compound & space group & theory & volume [Å³/atom] & measured \\
\hline
orthorhombic ErAsSe & Pnma & vdW-DF3-opt2 & 21.4 & - \\
orthorhombic Y$_{2}$Co$_{2}$NiB$_{6}$ & Cmmm & r2SCAN & 10.4 & - \\
tetragonal LiRhSi & P4/nmm & r2SCAN & 16.1 & - \\
triclinic Hg$_{7}$PtIn$_{32}$Se$_{24}$ & P1 & r2SCAN+rVV10 & 28.2 & - \\
triclinic TbCuW$_{2}$O$_{8}$ & P-1 & r2SCAN & 12.3 & volume 12.53 Å³/atom (diffraction) \\
rhombohedral Hg$_{3}$In$_{2}$Se$_{6}$ & R3 & r2SCAN+rVV10 & 28.9 & - \\
cubic Y$_{2}$PdIn & Fm-3m & r2SCAN & 24.2 & - \\
MoSBr & F-43m & r2SCAN+rVV10 & 20.6 & - \\
hexagonal La$_{5}$RuPb$_{3}$ & P6$_{3}$/mcm & r2SCAN & 32.6 & - \\
rhombohedral Sc$_{2}$O$_{3}$ (scandium(III) oxide) & R-3c & SCAN & 11.6 & Sc2O3 (Ia-3): volume 11.96 Å³/atom (diffraction) \\
monoclinic Ti$_{47}$AgIn$_{16}$ & Cm & r2SCAN & 18.3 & - \\
cubic strontium ferrate(IV) & Pm-3m & BEEF-vdW & 11.6 & - \\
β-wolfram & - & r2SCAN & 16.1 & volume 16.42 Å³/atom (diffraction) \\
monoclinic YAg$_{40}$Sb$_{7}$S$_{32}$ & Cm & r2SCANh & 21.4 & - \\
rhombohedral Mg$_{8}$Sc$_{15}$AlO$_{32}$ & R-3m & r2SCAN0 & 11.6 & - \\
hexagonal MoCoP$_{2}$ & P6$_{3}$/mmc & PBEsol & 12.8 & - \\